GGA-PBEsol predicts that trigonal ordered Ga₀.₅Al₀.₅Sb (space group P3m1) has a unit-cell edge length a of 4.340 angstrom, a lattice parameter c of 21.23 angstrom, a volumetric mass density of 4.896 g/cm³ and an average nearest-neighbor distance ⟨d_NN⟩ of 2.652 angstrom.

GGA-PBE predicts that hexagonal MnS₃Sr (space group P6₃mc) has a unit-cell edge length a of 6.529 angstrom, a lattice parameter c of 5.671 angstrom, a volumetric mass density of 3.788 g/cm³ and an average nearest-neighbor distance ⟨d_NN⟩ of 2.523 angstrom.

GGA-PBEsol gives hexagonal GaGeN₂ (space group P6₃/mmc) a unit-cell edge length a of 3.114 angstrom, a lattice parameter c of 11.24 angstrom, a volumetric mass density of 5.995 g/cm³ and an average nearest-neighbor distance ⟨d_NN⟩ of 1.856 angstrom.

PBE+U gives orthorhombic Fe₂O₈PbV₃ (space group Ama2) a unit-cell edge length a of 6.813 angstrom, a unit cell dimension b of 10.73 angstrom and a lattice parameter c of 11.83 angstrom.

GGA-PBEsol predicts that β-stannous fluoride (space group P2₁2₁2₁) has a unit-cell edge length a of 5.039 angstrom, a unit cell dimension b of 5.068 angstrom, a lattice parameter c of 8.202 angstrom, a volumetric mass density of 4.970 g/cm³ and an average nearest-neighbor distance ⟨d_NN⟩ of 2.118 angstrom. In the lab, it shows a = 4.989, b = 5.139, c = 8.478 Å (powder, diffraction, on the paper's own axes). In the lab, SnF2 (C2/c) shows a density of 4.85 g/cm³ (293 K).

GGA-PBE gives monoclinic CSi₂ (space group C2/m) a unit-cell edge length a of 11.28 angstrom, a unit cell dimension b of 3.232 angstrom, a lattice parameter c of 4.891 angstrom, a volumetric mass density of 2.817 g/cm³, an average nearest-neighbor distance ⟨d_NN⟩ of 1.819 angstrom and an angle between the a and c axes of the conventional cell of 115.7 deg.

GGA-PBEsol gives tetragonal ordered Hf₀.₂₅Zr₀.₇₅O₂ (space group I-42m) (+2% [110] uniaxial strain) a unit-cell edge length a of 5.085 angstrom, a lattice parameter c of 10.32 angstrom, a volumetric mass density of 7.221 g/cm³, an average nearest-neighbor distance ⟨d_NN⟩ of 2.071 angstrom, a shortest O–neighbor distance in the first coordination shell of 2.060 angstrom and a longest O bond length in the first coordination shell of 2.094 angstrom.

GGA-PBE gives cubic BiBr₆Cs₂Tl (space group Fm-3m) a unit-cell edge length a of 12.10 angstrom, a volumetric mass density of 4.349 g/cm³, an average nearest-neighbor distance ⟨d_NN⟩ of 3.187 angstrom, a shortest Br–neighbor distance in the first coordination shell of 2.877 angstrom and a longest Br bond length in the first coordination shell of 3.171 angstrom.

GGA-PBEsol gives trigonal ordered ZnS₀.₅Se₀.₅ (space group P3m1) (at p = 1.5 GPa) a unit-cell edge length a of 3.854 angstrom, a lattice parameter c of 6.340 angstrom, a volumetric mass density of 4.923 g/cm³, an average nearest-neighbor distance ⟨d_NN⟩ of 2.336 angstrom, a shortest Zn–neighbor distance in the first coordination shell of 2.305 angstrom and a longest Zn bond length in the first coordination shell of 2.429 angstrom.

GGA-PBEsol gives hexagonal Ga₃NO₃ (space group P6₃/m) a unit-cell edge length a of 8.242 angstrom, a lattice parameter c of 3.109 angstrom, a volumetric mass density of 4.924 g/cm³, an average nearest-neighbor distance ⟨d_NN⟩ of 1.854 angstrom, a shortest Ga–neighbor distance in the first coordination shell of 1.828 angstrom and a longest Ga bond length in the first coordination shell of 1.891 angstrom.

GGA-PBE gives trigonal ordered Mg₀.₅Zn₀.₅O (space group P3m1) ((0001) biaxial strain, ε = -0.5%) a unit-cell edge length a of 3.281 angstrom, a lattice parameter c of 10.49 angstrom, a volumetric mass density of 4.133 g/cm³, an average nearest-neighbor distance ⟨d_NN⟩ of 1.992 angstrom, a shortest Zn–neighbor distance in the first coordination shell of 1.998 angstrom and a longest Zn bond length in the first coordination shell of 2.017 angstrom.

PBE+U predicts that Cd2Mn3O8 (space group C2/m) has a unit-cell edge length a of 10.90 angstrom, a unit cell dimension b of 5.926 angstrom, a lattice parameter c of 5.038 angstrom and an angle between the a and c axes of the conventional cell of 108.6 deg. In experiments on Cd2Mn3O8 (C2/m), a = 10.8, b = 5.8, c = 4.93 Å (powder X-ray diffraction, on the paper's own axes).

r²SCAN predicts that monoclinic IrPt₃Si₄ (space group Pm) ((010) biaxial strain, ε = +1.2%) has a unit-cell edge length a of 5.578 angstrom, a unit cell dimension b of 3.549 angstrom, a lattice parameter c of 6.061 angstrom, a volumetric mass density of 12.32 g/cm³, an average nearest-neighbor distance ⟨d_NN⟩ of 2.416 angstrom and a shortest Ir–neighbor distance in the first coordination shell of 2.404 angstrom.

PBE+D3(BJ) gives 1T-tin disulfide a unit-cell edge length a of 3.667 angstrom, a lattice parameter c of 5.799 angstrom, a volumetric mass density of 4.495 g/cm³ and an average nearest-neighbor distance ⟨d_NN⟩ of 2.582 angstrom. Measurements on it find a = 3.649 Å (powder X-ray diffraction) and a density of 4.5 g/cm³ (berndtite, synthetic).

GGA-PBEsol gives tetragonal FeNiPdPt (space group P4/mmm) ((001) biaxial strain, ε = +1.2%) a unit-cell edge length a of 3.820 angstrom, a lattice parameter c of 7.211 angstrom, a volumetric mass density of 13.13 g/cm³, an average nearest-neighbor distance ⟨d_NN⟩ of 2.578 angstrom, a shortest Ni–neighbor distance in the first coordination shell of 2.535 angstrom and a longest Ni bond length in the first coordination shell of 2.701 angstrom.

GGA-PBE predicts that orthorhombic tantalum pentoxide (space group Pmm2) (-0.5% [100] uniaxial strain) has a unit-cell edge length a of 3.847 angstrom, a unit cell dimension b of 7.412 angstrom, a lattice parameter c of 6.240 angstrom, a volumetric mass density of 8.249 g/cm³, an average nearest-neighbor distance ⟨d_NN⟩ of 1.944 angstrom and a shortest O–neighbor distance in the first coordination shell of 1.928 angstrom. As measured, unstrained Ta2O5 (rhombic) has a density of 8.2 g/cm³.

GGA-PBEsol gives monoclinic ordered GeS₀.₂₅Se₀.₂₅Te₀.₅ (space group Pm) a unit-cell edge length a of 4.152 angstrom, a unit cell dimension b of 4.003 angstrom, a lattice parameter c of 11.45 angstrom, a volumetric mass density of 5.736 g/cm³, an average nearest-neighbor distance ⟨d_NN⟩ of 2.660 angstrom and an angle between the a and c axes of the conventional cell of 92.42 deg.

GGA-PBEsol predicts that cubic manganese (space group Im-3m) (at p = 6 GPa) has a unit-cell edge length a of 2.737 angstrom, a volumetric mass density of 8.897 g/cm³, an average nearest-neighbor distance ⟨d_NN⟩ of 2.370 angstrom, a shortest Mn–neighbor distance in the first coordination shell of 2.370 angstrom, a longest Mn bond length in the first coordination shell of 2.370 angstrom and a volume change of -2.167 %. In the lab, Mn (phase not stated) at ambient pressure shows a density of 7.3 g/cm³ (one of several solid forms).

GGA-PBE gives In2GaAlN4 (space group Cm) (-1% uniaxial strain along [100]) a unit-cell edge length a of 12.24 angstrom, a unit cell dimension b of 3.368 angstrom, a lattice parameter c of 5.862 angstrom, a volumetric mass density of 5.913 g/cm³, an average nearest-neighbor distance ⟨d_NN⟩ of 1.985 angstrom and a shortest Ga–neighbor distance in the first coordination shell of 1.935 angstrom.

GGA-PBEsol gives tetragonal AsGa₆P₅ (space group P-4m2) a unit-cell edge length a of 3.871 angstrom, a lattice parameter c of 16.41 angstrom, a volumetric mass density of 4.378 g/cm³, an average nearest-neighbor distance ⟨d_NN⟩ of 2.365 angstrom, a shortest As–neighbor distance in the first coordination shell of 2.420 angstrom and a longest As bond length in the first coordination shell of 2.420 angstrom.

PBE+D3(BJ) predicts that orthorhombic ordered W₀.₅Mo₀.₅Se₂ (space group Pmmn) (-1% [010] uniaxial strain) has a unit-cell edge length a of 3.281 angstrom, a unit cell dimension b of 12.63 angstrom, a lattice parameter c of 5.684 angstrom, a volumetric mass density of 8.400 g/cm³, an average nearest-neighbor distance ⟨d_NN⟩ of 2.528 angstrom and a shortest Mo–neighbor distance in the first coordination shell of 2.527 angstrom.

GGA-PBEsol gives Mn3Ni2AgP3 (space group Amm2) (+0.8% biaxial strain in the (001) plane) a unit-cell edge length a of 3.453 angstrom, a unit cell dimension b of 10.09 angstrom, a lattice parameter c of 6.231 angstrom, a volumetric mass density of 7.389 g/cm³, an average nearest-neighbor distance ⟨d_NN⟩ of 2.258 angstrom and a shortest Ag–neighbor distance in the first coordination shell of 2.394 angstrom.

GGA-PBE gives monoclinic PbSi₂ (space group C2/m) a unit-cell edge length a of 13.87 angstrom, a unit cell dimension b of 4.192 angstrom, a lattice parameter c of 6.043 angstrom, a volumetric mass density of 5.497 g/cm³, an average nearest-neighbor distance ⟨d_NN⟩ of 2.468 angstrom and an angle between the a and c axes of the conventional cell of 115.1 deg.

GGA-PBE predicts that AlCTi₂ MAX phase (space group P6₃/mmc) has a unit-cell edge length a of 3.066 angstrom, a lattice parameter c of 13.74 angstrom, a volumetric mass density of 3.999 g/cm³, an average nearest-neighbor distance ⟨d_NN⟩ of 2.305 angstrom, a shortest Al–neighbor distance in the first coordination shell of 2.894 angstrom and a longest Al bond length in the first coordination shell of 3.066 angstrom. In the lab, AlCTi2 (P63/mmc) shows a = 3.04 Å (Cr2AlC type) and a density of 4.1 g/cm³ (211 MAX phase).

GGA-PBE predicts that Co7GeSi (space group P3m1) (at 9 GPa) has a unit-cell edge length a of 3.917 angstrom, a lattice parameter c of 7.240 angstrom, a volumetric mass density of 8.858 g/cm³, an average nearest-neighbor distance ⟨d_NN⟩ of 2.340 angstrom, a shortest Co–neighbor distance in the first coordination shell of 2.287 angstrom and a longest Co bond length in the first coordination shell of 2.940 angstrom.

GGA-PBE predicts that CuZn2AlSe4 (space group I-42m) has a unit-cell edge length a of 5.696 angstrom, a lattice parameter c of 11.32 angstrom, a volumetric mass density of 4.857 g/cm³ and an average nearest-neighbor distance ⟨d_NN⟩ of 2.446 angstrom.

GGA-PBE gives TaMoN2 (space group P-3m1) a unit-cell edge length a of 2.894 angstrom, a lattice parameter c of 5.786 angstrom, a volumetric mass density of 12.07 g/cm³ and an average nearest-neighbor distance ⟨d_NN⟩ of 2.208 angstrom.

r2SCAN+D3(BJ) gives In2SeS (space group P-6m2) a unit-cell edge length a of 3.946 angstrom, a lattice parameter c of 16.64 angstrom, a volumetric mass density of 5.043 g/cm³, an average nearest-neighbor distance ⟨d_NN⟩ of 2.583 angstrom, a shortest Se–neighbor distance in the first coordination shell of 2.626 angstrom and a longest Se bond length in the first coordination shell of 2.626 angstrom.

r²SCAN gives trigonal C₄Hf₃Nb₃ (space group P3m1) a unit-cell edge length a of 3.216 angstrom, a lattice parameter c of 15.79 angstrom, a volumetric mass density of 10.12 g/cm³ and an average nearest-neighbor distance ⟨d_NN⟩ of 2.207 angstrom.

GGA-PBE predicts that orthorhombic ordered W₀.₅Mo₀.₅O₃ (space group Pmm2) has a unit-cell edge length a of 3.791 angstrom, a unit cell dimension b of 7.535 angstrom, a lattice parameter c of 4.040 angstrom, a volumetric mass density of 5.407 g/cm³ and an average nearest-neighbor distance ⟨d_NN⟩ of 1.824 angstrom.

GGA-PBE predicts that rhombohedral Mg₆O₇Zn (space group R-3m) ((0001) biaxial strain, ε = +1.2%) has a unit-cell edge length a of 3.050 angstrom, a lattice parameter c of 51.38 angstrom, a volumetric mass density of 3.891 g/cm³, an average nearest-neighbor distance ⟨d_NN⟩ of 2.139 angstrom, a shortest Mg–neighbor distance in the first coordination shell of 2.124 angstrom and a longest Mg bond length in the first coordination shell of 2.143 angstrom.

GGA-PBEsol gives Sc2In2Al3N7 (space group Cm) a unit-cell edge length a of 9.669 angstrom, a unit cell dimension b of 4.430 angstrom, a lattice parameter c of 6.928 angstrom, a volumetric mass density of 5.650 g/cm³, an average nearest-neighbor distance ⟨d_NN⟩ of 2.064 angstrom and an angle between the a and c axes of the conventional cell of 99.09 deg.